crystal & symmetry & system & functional & remark & result & observed \\
\hline
BiVO$_{4}$ & Pmn2$_{1}$ & - & PBE & - & formation energy from the elements -1.91 eV atom⁻¹ & - \\
TlPrHgTe$_{3}$ & R3m & - & r²SCAN+rVV10 & - & energy relative to competing phases 28 meV atom⁻¹ & - \\
La$_{2}$NiCoO$_{6}$ & R-3 & - & HSE06 & - & mean atomic volume 11.3 Å3/atom & - \\
Mn$_{3}$GaN & P4/mmm & - & r²SCAN & - & mean atomic volume 12.3 Å3/atom & Mn3GaN (Pm-3m): volume 11.85 Å³/atom (diffraction) \\
TlBiSe$_{2}$ & R-3m & - & HSE06 & - & formation energy from the elements -0.46 eV atom⁻¹ & - \\
LiF & P-6m2 & - & HSE06 & - & calculated direct band gap 11.35 eV; ρ$_{calc}$ 2.66 g/cc; energy relative to competing phases 30 meV atom⁻¹ & LiF (Fm-3m): band gap 13.7 eV (single crystal, optical absorption), density 2.646 g/cm³ (single crystal, extrapolated to 0 K) \\
Li$_{2}$MgMn$_{3}$O$_{8}$ & R-3m & - & r²SCAN+U & - & net magnetisation per magnetic atom with non-collinear spins allowed 0.00 μ_B & - \\
LiBeP & P6$_{3}$mc & - & HSE06 & - & calculated direct band gap 2.59 eV & - \\
LaI$_{2}$Br & P-1 & no spin & r²SCAN+rVV10 & - & formation energy from the elements -1.92 eV atom⁻¹ & - \\
RbSr$_{2}$Br$_{5}$ & I4/mcm & - & r²SCAN+rVV10 & - & formation energy from the elements -2.32 eV atom⁻¹ & - \\
Nb$_{3}$SbTe$_{3}$ & P6$_{3}$/m & - & r²SCAN+rVV10 & - & formation energy from the elements -0.50 eV atom⁻¹ & - \\
Li$_{2}$CoF$_{4}$ & Cmmm & - & PBE & - & formation energy from the elements -2.40 eV atom⁻¹ & - \\
As$_{2}$SeS$_{2}$ & C2 & - & rev-vdW-DF2 & - & ρ$_{calc}$ 4.03 g/cc; energy relative to competing phases 8 meV atom⁻¹ & - \\
PuC & I4/mmm & - & r²SCAN & - & mean atomic volume 16.0 Å3/atom & - \\
LaInS$_{3}$ & Pnma & - & r²SCANh & - & calculated direct band gap 2.09 eV; ρ$_{calc}$ 5.26 g/cc; energy relative to competing phases 24 meV atom⁻¹ & LaInS3 (orthorhombic, Pbam): density 4.71 g/cm³ (X-ray density) \\
K$_{2}$CrCl$_{4}$ & P4/mmm & u: 6.4, double counting: following, kelvin: 600 & PBEsol+DMFT at 600 K with U = 6.4 eV, paramagnetic & - & paramagnetic DMFT band gap 2.9 eV; largest long-time local moment (z component, paramagnetic DMFT) 4.0 μ_B; largest DMFT instantaneous on-site magnetic moment (z component) 4.04 μ_B & - \\
Na$_{2}$TiCl$_{4}$ & Pbam & - & r²SCAN+U+rVV10 & - & ρ$_{calc}$ 2.50 g/cc; energy relative to competing phases 8 meV atom⁻¹ & - \\
Pb$_{2}$Zn$_{3}$F$_{12}$ & R-3 & - & r²SCAN+rVV10 & - & magnetic moment 0.00 μB/atom & - \\
AgV$_{3}$S$_{6}$ & P31m & - & PBEsol & the magnetic order is undecided & magnetic moment 0.00 μB/atom & - \\
Fr9Mn2O2F9 & Imm2 & - & r²SCAN+U & - & calculated direct band gap 2.01 eV & - \\
GdMg$_{4}$Cu$_{2}$Cd & Immm & - & r²SCAN & - & formation energy from the elements -0.12 eV atom⁻¹ & - \\
Ba$_{8}$Hg$_{2}$O$_{7}$I$_{2}$ & C222 & - & r²SCAN & - & magnetic moment 0.00 μB/atom & - \\
Mn$_{3}$TeI$_{4}$ & R3m & - & r²SCAN+U+rVV10 & - & mean atomic volume 40.7 Å3/atom & - \\
PaZrAs$_{2}$ & R-3m & no spin & r²SCAN & - & mean atomic volume 22.2 Å3/atom & - \\
CaB$_{2}$C$_{2}$ & I4/mcm & no spin & r²SCAN & - & mean atomic volume 10.6 Å3/atom & - \\
Mg2FeMoO6 & P1 & - & r²SCAN+U & - & largest atomic magnetic moment 3.34 μ_B; μ$_{0M}$ 0.00 T; energy of the lowest non-ferromagnetic order relative to the ferromagnetic state -4.4 meV per magnetic atom & - \\
Ca$_{2}$ScSi$_{2}$ & P4/mbm & - & r²SCAN & - & G-modulus 51 GPa; tensile modulus 119 GPa & - \\
CuTaS$_{3}$ & Pnma & - & r²SCAN+D4 & - & mean atomic volume 20.5 Å3/atom & volume 19.80 Å³/atom (diffraction) \\
BaHgIn & Imm2 & - & r²SCAN & - & ρ$_{calc}$ 7.81 g/cc; energy relative to competing phases -8 meV atom⁻¹; E$_{coh}$ 2.26 eV atom⁻¹; total density of states (TDOS) at E$_{F}$ 0.43 per eV per atom & - \\
Cs$_{3}$FeS$_{5}$ & C2/m & - & r²SCAN+rVV10 & - & formation energy from the elements -1.02 eV atom⁻¹ & - \\
UOsAl & Cmcm & - & r²SCAN & - & mean atomic volume 17.4 Å3/atom & - \\
HfInB & P-6m2 & - & r²SCAN & - & mean atomic volume 16.6 Å3/atom & - \\